Computed values

According to r2SCAN+rVV10, Ge3AsTe6 (P21/m) has a density of 6.08 g/cm³, an energy above competing phases of 81 meV/atom, a cohesive energy of 2.99 eV/atom and a states at Fermi level of 0.29 per eV per atom.

At the DFT (LDA) level, the (021) surface of Y2Ir3Si5 (Ibam) shows a surface energy of 1.95 J/m².

At the DFT-r2SCAN level, BaZn2(AsO4)2 (P21/c) shows a density of 4.36 g/cm³, an energy above competing phases of -26 meV/atom and a cohesive energy of 4.46 eV/atom.

At the the study of adsorption in HSE06 (starting from r2SCAN's structures) level, the (100) surface of epsilon1-Cu3Ge (Pmmn) shows an adsorption energy of S by HSE06 of -0.423 eV.

At the DFT-r2SCAN level, wolframite InNbO4 shows an electronic permittivity by r2SCAN of 4.84.

According to DFT-r2SCAN, Ti3RuPd4 (P4/mmm) has a bulk modulus of 190 GPa.

According to DFT-r2SCAN, CoP (Pnma) has a shear modulus of 118 GPa and a Young's modulus of 296 GPa.

According to r2SCAN+rVV10, a neutral missing Ca atom in KCaBr3 (Pnma) (Ca-rich conditions) has a defect formation energy of 8.47 eV.

At the DFT-r2SCAN level, Ca3Ir4Si4 (I-43m) shows a share of the equilibrium shape on {100} of 3 %.

At the G₀W₀@r2SCAN level, Sm3TmO6 (R-3) (remark: 4f levels left out) shows a computed band gap by G0W0 of 6.11 eV.

At the r2SCAN+U level, CaMnP2O7 (P-1) shows a volume of 11.8 Å³ per atom. Experiment gives it a volume of 11.81 Å³/atom (diffraction).

According to r2SCANh, Ru2Sn (Pnma) has a density of 11.48 g/cm³ and an energy above competing phases of 227 meV/atom.

At the DFT-r2SCAN level, MnFeAl (P63/mmc) shows a volume of 13.4 Å³ per atom.

According to DFT-r2SCAN, LiAgAl2Se4 (I-4) has a binding energy of a hydrogen-like donor of 54.2 meV, an orbital radius of a hydrogen-like donor of 17.4 Å and a static permittivity that screens a point charge of 7.6.

At the derived from a search for surface states (r2SCAN) level, Zn3BeS4 (I-42m) (remark: may differ on a face or cut of like energy) shows a share of the crystal's semilocal gap that the face keeps of 98 %.

According to r2SCAN+rVV10, the (20-1) surface of La2IrGa (P21/m) has a surface energy of 0.94 J/m².

According to DFT-r2SCAN, La2FeGaO6 (P21/c) has a volume of 12.0 Å³ per atom.

According to DFT-r2SCAN, the (1-21) facet of FeCo4Ni7 (P-1) has a surface energy of 2.24 J/m².

According to r2SCAN+U, with HSE06's ε∞, wolframite NiWO4 has a highest vibration at Γ, with the longitudinal shift of 902 cm⁻¹.

At the r2SCAN+U level, a neutral missing O atom in YBiFe6(BO3)8 (P2) shows a change of the net moment by a vacancy of 2 μB.

At the HSE06 with spin-orbit coupling where it matters, over all directions level, Ba2TiSi2O8 (P4bm) shows a mean electron mass of 3.95 electron masses.

At the DFT-r2SCAN level, the (131) facet of CaCuGe3 (Cmmm) shows an adsorption energy of whole NH3 in r2SCAN of -0.86 eV.

According to DFT-HSE06, Sr5PbNb36O96 (C2) has a computed band gap with spin-orbit coupling of 3.37 eV.

According to DFT-r2SCAN, Fe5Al6 (I4/mmm) (elements: metals) has an energy of the cheapest swap of two unlike atoms of 0.73 eV.

At the the study of a defect (r2SCAN, against HSE06's band edges) level, Fe on Al's site in Ga7AlAs8 (F-43m) shows a defect's formation energy in mid-gap, under the growth that favours it of 0.90 eV and a defect's formation energy in mid-gap on its cheapest site, under the growth that favours it of 0.90 eV.

According to DFT-HSE06, Hg3BeTe4 (P-43m) has a computed least direct gap of 0.92 eV.

At the DFT-r2SCAN level, the (111) facet of GdYAl4 (F-43m) shows a surface energy of 1.33 J/m².

According to DFT-r2SCAN, the (11-20) facet of RbAg4Sb2 (R-3m) has a surface energy of 0.54 J/m².

At the DFT-r2SCAN level, Nb7B4C4 (Immm) shows a net moment of 0.00 μB per atom.

At the DFT-r2SCAN level, Ta4C3 (R3m) (remark: +1.31 eV on another face) shows an adsorption energy of H less that of Cl by r2SCAN of 1.61 eV.

According to r2SCAN+U, the (11-2) surface of Ca2Fe7O11 (C2/m) (remark: with the H2O split) has an adsorption energy of H2O of -1.65 eV.

At the r2SCAN+rVV10 level, Cu2CdSnTe3Se (Cm) shows a net moment of 0.00 μB per atom.